DFT results

At the LDA level, the point defect P_C in tetragonal C1 Si3 (P-4m2) (1/8 substitution) (remark: doubtful: it includes the strain energy of another functional's geometry) shows an energy of substitution of -1.15 eV.
At the PBE+D3 level, a sheet of SbBr3 (C2/m) (1 layer) shows an ionization potential (IP) of 6.66 eV.
According to r2SCAN, the neutral point defect V_Cs (6-fold site) in cubic Cs3AlF6 (calculated in a cell of 40 atoms) (remark: doubtful: the cells may differ in a second way, such as a distortion that only some of them made, so their differences needn't come from the stated change) has an average outward displacement of the defect's nearest neighbors of -0.001 angstrom and a maximum atomic displacement in the host lattice of 0.712 angstrom.
According to GFN1-xTB (tight binding), a neutral F interstitial in Si5C (Imm2) (30-atom cell) has a N(E) within ~0.4 eV of EF of 0.146 states/eV per atom.
According to PBE+rVV10L, VFeCoAl (F-43m) has a N(E) within ~0.2 eV of EF of 0.758 states/eV per atom, a mean Fermi velocity ⟨vF⟩ of 1.756 10⁵ m/s, a spin polarization near the Fermi level of 82.91 % and a highest spin magnetic moment among all atomic sites of 0.573 μB.
At the PBE level, the (11-20) surface plane of trigonal ordered ZnS0.5Se0.5 (P3m1) (9.9-Å-thick slab) shows a conduction band minimum below the vacuum level of 3.77 eV.
At the AM05 level, rhombohedral Cl2 Li5 N1 (R-3m) shows a computed largest energy gap near the Fermi level of 2.083 eV and a computed energy gap between occupied and unoccupied states of 2.083 eV.
According to r2SCAN+SOC, perovskite-type LaRh3B (remark: doubtful) has a N(E) within ~0.4 eV of EF of 0.525 states/eV per atom.
According to LDA, rhombohedral ordered Ge0.9Si0.1 (R3m) has a computed energy gap between occupied and unoccupied states of 0.189 eV and a computed largest energy gap near the Fermi level of 0.204 eV.
At the PBEsol level, the (100) surface of rutile VO2 (P42/mnm) (11.3 Å film) shows a magnetic moment of 0.33 μB/atom.
At the r2SCAN level, a two-dimensional crystal of monoclinic ordered WS1.5Se0.5 (Cm) (3-layer slab) (remark: doubtful) shows a conduction band minimum below the vacuum level of 3.63 eV.
At the r2SCAN level, the point defect Y_Sr in tetragonal strontium palladium germanide SrPd2Ge2 (I4/mmm) (1/5 substitution) shows an energy of substitution of -0.33 eV.
According to SCAN, the (110) surface plane of rock-salt CsCl (22.5-Å-thick slab) has a computed min. direct gap of 4.849 eV. Experimentally, bulk CsCl (Pm-3m) has a band gap of 8.3 eV.
According to PBE, the (001) surface of GeTi2O6 (C2) (17.8 Å film) (remark: doubtful: it includes the strain energy of another functional's geometry) has an E_surf of 1.44 J m⁻².
At the r2SCAN level, HfZrTi6N8 (Amm2) shows a mean bond length at the Hf site for 6-fold coordination of 2.169 angstrom.
According to HSE06, the (11-20) surface of SnGe4STe4 (R3m) (4.2 Å film) has a computed bandgap energy of 1.12 eV.